Simulation summary

| Compound | Space group | System | Functional | Remark | Result | measured |
|---|---|---|---|---|---|---|
| In3Ga2Al3N8 | Cmm2 | - | mBEEF | - | computed widest gap near the Fermi level 1.515 eV; computed gap between filled and empty levels 1.515 eV | - |
| Ca2MgSe3 | Immm, #71 | S(Se) center (site 2 of 2), substitution level 1/15 | GW (G₀W₀@r2SCAN) | - | computed widest gap near the Fermi level 3.869 eV; computed gap between filled and empty levels 3.869 eV | - |
| MgPb5S2Se4 | P-1 | Sn substituting for Pb (next to 6 Se), 1 in 20 | HSE06 | - | computed widest gap near the Fermi level 1.108 eV; computed gap between filled and empty levels 1.108 eV | - |
| ordered Mg0.25Zn0.75Se | I-42m, #121 | Cd(Zn) center (site 1 of 2), substitution level 1/12 | HISS | - | computed widest gap near the Fermi level 3.050 eV; computed gap between filled and empty levels 3.050 eV | - |
| Cs3CdCl5 | I4/mcm, #140 | - | PBE0-1/3 | - | computed widest gap near the Fermi level 6.436 eV; computed gap between filled and empty levels 6.436 eV | - |
| isokite (CaMgPO4F) | - | V(F)^{0} center, 32-atom supercell | TM | - | computed widest gap near the Fermi level 3.260 eV; computed gap between filled and empty levels 0.844 eV | - |
| beta-ZrMo2O8 | - | vanadium substitutional on Mo, substitution level 1/8 | GGA-PBEsol | doubtful: the cell isn't fully relaxed | computed widest gap near the Fermi level 2.742 eV; computed gap between filled and empty levels 0.020 eV | - |
| AlB2As3 | P3m1, #156 | Si(As) center (next to 3 Al and 1 B), substitution level 1/27 | PBE0 | - | computed widest gap near the Fermi level 0.626 eV; computed gap between filled and empty levels 0.000 eV | - |
| MnS | I-4m2, #119 | - | HSE06 | - | computed widest gap near the Fermi level 3.547 eV; computed gap between filled and empty levels 3.547 eV; largest spin moment on one atom 4.439 μB | MnS (α, Fm-3m): ordered moment 5 μB (for Mn, low temperature, neutron diffraction) |
| RhCo3Sb12 | R-3, #148 | - | HSE06 | - | computed widest gap near the Fermi level 0.571 eV; computed gap between filled and empty levels 0.571 eV | - |
| InGaN2 | Pm | Si substituting for Ga (site 2 of 3), 1 in 6 | HSE06 | - | computed widest gap near the Fermi level 0.949 eV; computed gap between filled and empty levels 0.000 eV | In0.5Ga0.5N (alloy, wurtzite, P63mc): band gap 1.75 eV (film, 295 K, optical absorption) |
| YAgS2 | P-42_1m, #113 | - | GGA-PBEsol | - | computed widest gap near the Fermi level 1.222 eV; computed gap between filled and empty levels 1.222 eV | - |
| 2H-SnS2 | - | Li(Sn) center, Li doping level: 16.7% | PBEsol+SOC | doubtful: the moment doesn't fit the electron count, so bands are partly filled on this k-mesh | computed widest gap near the Fermi level 0.558 eV; computed gap between filled and empty levels 0.000 eV | undoped SnS2 (P-3m1): band gap 2.2 eV (298 K, direct) |
| In3Ga2As3Sb2 | F222 | - | HSE06 | - | computed widest gap near the Fermi level 0.260 eV; computed gap between filled and empty levels 0.260 eV | - |
| ordered Sn0.5Ge0.1Si0.4 | Cm, #8 | P(Si) center (next to 4 Sn), substitution level 1/12 | HSE06 | - | computed widest gap near the Fermi level 0.572 eV; computed gap between filled and empty levels 0.000 eV | - |
| RbMnO6I | P312, #149 | Mn(i)^{0} center, 27-atom supercell | HSE06 | - | computed widest gap near the Fermi level 2.437 eV; computed gap between filled and empty levels 2.437 eV; net spin moment of the cell 16 μB; largest spin moment on one atom 4.581 μB | - |
| MoO3-II | - | - | r2SCAN50 | - | computed widest gap near the Fermi level 6.375 eV; computed gap between filled and empty levels 6.375 eV | MoO3 (orthorhombic alpha-MoO3, Pnma): band gap 3.2 eV |
| AuCoF6 | - | two-dimensional (2D) nanosheet | HSE06 | - | computed widest gap near the Fermi level 3.563 eV; computed gap between filled and empty levels 3.563 eV; largest spin moment on one atom 3.135 μB | - |
| NiHgF6 | R-3, #148 | - | HSE06 | - | computed widest gap near the Fermi level 3.189 eV; computed gap between filled and empty levels 3.189 eV | - |
| half-Heusler TiPtGe | - | Mo(Pt) center, substitution level 1/8 | GGA-PBEsol | doubtful: the moment doesn't fit the electron count, so bands are partly filled on this k-mesh | computed widest gap near the Fermi level 0.438 eV; computed gap between filled and empty levels 0.000 eV | - |
| MgFeAlO4 | Imma, #74 | - | PBEsol+SOC | - | computed widest gap near the Fermi level 1.252 eV; computed gap between filled and empty levels 1.252 eV | - |
| In4PAs3 | Pmn21 | neutral As-on-P antisite, 32-atom cell | PBE0 | - | computed widest gap near the Fermi level 1.233 eV; computed gap between filled and empty levels 1.233 eV | - |
| Sc2InAlN4 | Cmmm, #65 | Ca(Sc) center, substitution level 1/8 | mBEEF | - | computed widest gap near the Fermi level 1.584 eV; computed gap between filled and empty levels 0.000 eV | - |
| KNa2YCl6 | R3, #146 | Te(Cl) center (site 1 of 2), substitution level 1/18 | RS-DDH | doubtful | computed widest gap near the Fermi level 3.380 eV | - |
| MgGeO3 ilmenite | - | - | WC | - | computed widest gap near the Fermi level 4.025 eV; computed gap between filled and empty levels 4.025 eV | MgGeO3 (Pbca): optical gap 5.68 eV (polycrystal, 295 K, diffuse reflectance) |
| ordered WSe1.5Te0.5 | P1, #1 | - | r2SCAN+D3(BJ) | - | computed widest gap near the Fermi level 1.038 eV; computed gap between filled and empty levels 1.038 eV | - |
| K2TlGaF6 | R-3, #148 | Br(F) center, substitution level 1/18 | HSE06 | - | computed widest gap near the Fermi level 5.600 eV; computed gap between filled and empty levels 5.600 eV | - |
| ilmenite-type ZnSnO3 | R-3 | Ge substituting for Zn, 1 in 8 | r2SCAN0 | doubtful | computed widest gap near the Fermi level 2.795 eV | undoped ZnSnO3 (R-3): optical gap 3.7 eV (at an unstated temperature, by optical absorption) |
| La3MnGaS7 | P6_3, #173 | Se(S) center (site 1 of 3), substitution level 1/14 | HSE06 | not the ground state | computed widest gap near the Fermi level 2.700 eV; computed gap between filled and empty levels 2.700 eV; net spin moment of the cell 10 μB; largest spin moment on one atom 4.507 μB | - |
| MgAl2Se4 | I-4, #82 | - | PBEsol+D3(BJ) | - | computed widest gap near the Fermi level 2.611 eV; computed gap between filled and empty levels 2.611 eV | - |
| Hf2Zr2TiS10 | Cm, #8 | Hf(Zr)^{0} center (site 2 of 2), 30-atom supercell | rev-vdW-DF2 | - | computed widest gap near the Fermi level 0.441 eV; computed gap between filled and empty levels 0.441 eV | - |
| Sr2Cd11C13N26 | P-1, #2 | near configuration | HISS | - | computed widest gap near the Fermi level 4.314 eV; computed gap between filled and empty levels 4.314 eV | - |